First-principles data

crystal, symmetry, system, theory, result, experiment
Zn6SeTe5, P3m1, -, PBE, calculated largest gap near EF 0.820 eV; calculated ε(lowest unoccupied) − ε(highest occupied) 0.820 eV, -
orthorhombic lithium bisulfide, #40, -, HSE06@PBE, calculated largest gap near EF 4.495 eV; calculated ε(lowest unoccupied) − ε(highest occupied) 4.495 eV, -
monoclinic ordered GeS₀.₅Se₁.₅, #5, "neutral S-on-Se antisite defect (S_Se) (site 2 of 2), 48-site supercell", PW91, calculated largest gap near EF 1.853 eV; calculated ε(lowest unoccupied) − ε(highest occupied) 1.853 eV, -
monoclinic Ga₂Te₂S, #9, "neutral Ga vacancy (V_Ga) (next to 1 S and 3 Te), 40-site supercell", HSE06, calculated largest gap near EF 0.851 eV; calculated ε(lowest unoccupied) − ε(highest occupied) 0.337 eV; largest local spin magnetic moment μ_spin 0.202 μ_B, -
calcite-type chromium orthoborate, -, "substitutional Cl on the O site (Cl_O), with 16.7% chlorine", PBE, calculated largest gap near EF 0.790 eV; calculated ε(lowest unoccupied) − ε(highest occupied) 0.000 eV, -
trigonal InGaAlP₃, #156, -, WC, calculated largest gap near EF 0.936 eV; calculated ε(lowest unoccupied) − ε(highest occupied) 0.936 eV, -
HfZrTi2S8, Pm, "Bi substituting for Ti (site 1 of 2), 1 in 4", r2SCAN, calculated largest gap near EF 0.900 eV; calculated ε(lowest unoccupied) − ε(highest occupied) 0.000 eV, -
hexagonal diamond elemental silicon, -, "neutral native Si interstitial (Siᵢ), 36-site supercell", LDA, calculated largest gap near EF 0.300 eV; calculated ε(lowest unoccupied) − ε(highest occupied) 0.000 eV, "undoped Si (4-layer polytype, P63/mmc): band gap = 1.2 eV (optical transmission)"
tetragonal Pb₂ZnO₃, #99, -, PBE0, calculated largest gap near EF 3.198 eV; calculated ε(lowest unoccupied) − ε(highest occupied) 3.198 eV, -
monoclinic LiNaAg₂O₂, #15, "neutral Ag-on-Na antisite defect (Ag_Na), 24-site supercell", r2SCAN, calculated largest gap near EF 1.215 eV; calculated ε(lowest unoccupied) − ε(highest occupied) 1.215 eV, -
hexagonal HfSiC₂, #186, "substitutional As on the C site (As_C) (next to 1 Hf and 3 Si), +0.8% biaxial strain in the (0001) plane (indexed on the ordered cell), 6.25% As doping", r2SCAN, calculated largest gap near EF 1.085 eV; calculated ε(lowest unoccupied) − ε(highest occupied) 0.000 eV, -
rhombohedral Mg₂TiGeO₆, #146, -, HSE06, calculated largest gap near EF 5.080 eV; calculated ε(lowest unoccupied) − ε(highest occupied) 5.080 eV, -